Simulation summary

- tungsten(IV) sulfide, atomically thin sheet, two monolayers stacked with a 180° twist, sulfur above sulfur: PBE+D3(BJ) a 3.157 Å, ⟨d$_{NN}$⟩ 2.409 Å, height difference Δz between the highest and lowest atoms 9.792 Å, centre-to-centre interlayer spacing 6.640 Å
- PtSSe, atomically thin sheet, bilayer, one layer rotated by 180°, Se directly above Pt: PBE+D3(BJ) a 3.630 Å, ⟨d$_{NN}$⟩ 2.446 Å, height difference Δz between the highest and lowest atoms 7.794 Å, centre-to-centre interlayer spacing 5.227 Å
- SnSSe, sheet, two layers, turned 180°, S over S: PBE+D3(BJ) a 3.742 Å, ⟨d$_{NN}$⟩ 2.638 Å, height difference Δz between the highest and lowest atoms 9.067 Å, centre-to-centre interlayer spacing 5.988 Å
- lead dibromide, atomically thin sheet, bilayer, 0° twist, Br atop Br: rev-vdW-DF2 a 4.382 Å, ⟨d$_{NN}$⟩ 3.056 Å, height difference Δz between the highest and lowest atoms 10.65 Å, centre-to-centre interlayer spacing 7.221 Å
- B1 caesium chloride: DFT-PBEsol a 6.900 Å, mass density 3.404 g/cc, ⟨d$_{NN}$⟩ 3.450 Å, average nearest-neighbor distance around Cl (CN = 6) 3.450 Å; vs measured: a = 7.034 Å (rock-salt), density = 3.23 g/cm³ (halite type, high-temperature phase)
- orthorhombic ordered Hf$_{0.25}$Zr$_{0.25}$Ti$_{0.5}$O$_{2}$ (space group #21): DFT-PBEsol a 5.491 Å, unit-cell parameter b 10.09 Å, lattice parameter c 5.492 Å, mass density 5.389 g/cc, ⟨d$_{NN}$⟩ 1.979 Å, average nearest-neighbor distance around Ti (CN = 6) 1.973 Å
- molybdenum(IV) selenide, atomically thin sheet, two monolayers stacked with a 180° twist, selenium above selenium: PBE+D3(BJ) a 3.280 Å, ⟨d$_{NN}$⟩ 2.530 Å, height difference Δz between the highest and lowest atoms 10.33 Å, centre-to-centre interlayer spacing 6.978 Å
- Sb$_{2}$SeTe$_{2}$, atomically thin sheet, bilayer, 0° twist, Te atop Te: PBE+D3(BJ) a 4.172 Å, ⟨d$_{NN}$⟩ 2.951 Å, height difference Δz between the highest and lowest atoms 17.05 Å, centre-to-centre interlayer spacing 9.792 Å
- niobium(IV) sulfide, atomically thin sheet, bilayer, 180° twist, S above a hollow site: rev-vdW-DF2 a 3.323 Å, ⟨d$_{NN}$⟩ 2.476 Å, height difference Δz between the highest and lowest atoms 9.066 Å, centre-to-centre interlayer spacing 5.928 Å
- Ge2Sb2S5, sheet, two layers, turned 180°, S over S: r2SCAN+rVV10 a 3.842 Å, ⟨d$_{NN}$⟩ 2.668 Å, height difference Δz between the highest and lowest atoms 29.11 Å, centre-to-centre interlayer spacing 16.39 Å
- LuTlPI, sheet: rev-vdW-DF2 a 4.050 Å, ⟨d$_{NN}$⟩ 2.861 Å, height difference Δz between the highest and lowest atoms 5.199 Å
- SnCsBrCl$_{2}$ perovskite (space group #123): DFT-PBE a 5.606 Å, lattice parameter c 5.931 Å, mass density 3.585 g/cc, ⟨d$_{NN}$⟩ 3.068 Å, average nearest-neighbor distance around Br (CN = 2) 2.965 Å
- lead diiodide, atomically thin sheet, bilayer, 180° twist, I above subsurface I: PBE+D3(BJ) a 4.547 Å, ⟨d$_{NN}$⟩ 3.241 Å, height difference Δz between the highest and lowest atoms 10.85 Å, centre-to-centre interlayer spacing 7.042 Å
- GeBi$_{2}$SeTe$_{3}$, atomically thin sheet: rVV10 a 4.313 Å, ⟨d$_{NN}$⟩ 3.014 Å, height difference Δz between the highest and lowest atoms 11.41 Å
- CrSe2, sheet: rVV10 a 3.483 Å, ⟨d$_{NN}$⟩ 2.511 Å, height difference Δz between the highest and lowest atoms 3.008 Å
- indium(II) sulfide, atomically thin sheet, bilayer, 180° twist, S above a hollow site: PBE+D3(BJ) a 3.864 Å, ⟨d$_{NN}$⟩ 2.530 Å, height difference Δz between the highest and lowest atoms 13.19 Å, centre-to-centre interlayer spacing 8.013 Å
- Ca4P2O (space group I4/mmm): DFT-PBEsol a 4.458 Å, lattice parameter c 14.92 Å, mass density 2.669 g/cc, ⟨d$_{NN}$⟩ 2.507 Å, average nearest-neighbor distance around P (CN = 9) 3.078 Å; vs measured: a = 4.497 Å
- indium sesquitelluride, atomically thin sheet, two monolayers stacked with a 180° twist, tellurium above tellurium: PBE+D3(BJ) a 4.207 Å, ⟨d$_{NN}$⟩ 2.931 Å, height difference Δz between the highest and lowest atoms 17.96 Å, centre-to-centre interlayer spacing 10.90 Å
- WSe2, sheet: rev-vdW-DF2 a 3.300 Å, ⟨d$_{NN}$⟩ 2.544 Å, height difference Δz between the highest and lowest atoms 3.372 Å
- HfTe2, sheet, two layers, parallel, Te over Te: PBE+D3(BJ) a 3.893 Å, ⟨d$_{NN}$⟩ 2.875 Å, height difference Δz between the highest and lowest atoms 10.96 Å, centre-to-centre interlayer spacing 7.370 Å
- gallium monosulfide, atomically thin sheet: PBE+D3(BJ) a 3.587 Å, ⟨d$_{NN}$⟩ 2.343 Å, height difference Δz between the highest and lowest atoms 4.641 Å
- hexagonal molybdenum mononitride (space group #194): DFT (LDA) a 2.820 Å, lattice parameter c 11.26 Å, mass density 9.420 g/cc, ⟨d$_{NN}$⟩ 2.137 Å, average nearest-neighbor distance around Mo (CN = 6) 2.152 Å; vs measured: MoN (hexagonal): density = 9.2 g/cm³ (298 K)
- NiPtSe$_{2}$, atomically thin sheet, two monolayers stacked with a 180° twist, selenium above selenium: PBE+D3(BJ) a 3.681 Å, ⟨d$_{NN}$⟩ 2.376 Å, height difference Δz between the highest and lowest atoms 9.926 Å, centre-to-centre interlayer spacing 6.308 Å
- ZnSnSe$_{2}$, atomically thin sheet, two monolayers stacked with a 180° twist, selenium above selenium: PBE+D3(BJ) a 3.991 Å, ⟨d$_{NN}$⟩ 2.562 Å, height difference Δz between the highest and lowest atoms 13.42 Å, centre-to-centre interlayer spacing 8.525 Å